Simulation summary

Formula; Symmetry; System; Functional; Remark; Ionization potential (IP) [eV]; measured
antifluorite Mg2Ge; No. 225; (111) face, 18.4 Å thin film; PBEsol; -; 3.27; -
HfTiO4; Pmc21; (110) surface, 10.7 Å film; LDA+U; -; 7.53; -
BiSb5Te9; No. 8; free-standing 2D crystal, 1L; PBE+D3(BJ); -; 4.97; -
GeCrTe3; No. 148; free-standing 2D crystal, 2L; HSE06; -; 5.31; -
2H-GaP; -; (11-20) face, 7.7 Å thin film; HSE06@PBE; -; 5.97; GaP (F-43m): ionisation energy 6.05 eV
Ge2BiSb3Te8; Cm; sheet, 2 layers; optB88-vdW; doubtful; 4.29; -
M'-YTaO4; P2/c; (010) surface, 16.6 Å film; PBE; -; 7.53; -
rutile-type ZrO2; -; (100) face, 7.4 Å thin film; r2SCAN; -; 7.79; -
3R-WS2; -; free-standing 2D crystal, 2L; SCAN; doubtful; 5.54; WS2 (R3m): ionisation energy 5.74 eV (film, 1 layer)
MoSeTe; Cm; sheet, 2 layers; LDA; doubtful; 4.37; -
PbCl2; -; free-standing 2D crystal; RPBE; -; 7.20; -
hexagonal Rb3Sb; P63/mmc; (0001) surface, 11.1 Å film; PW91; -; 1.20; Rb3Sb (P63/mmc): ionisation energy 2.2 eV (film, effective photoemission threshold of photocathode)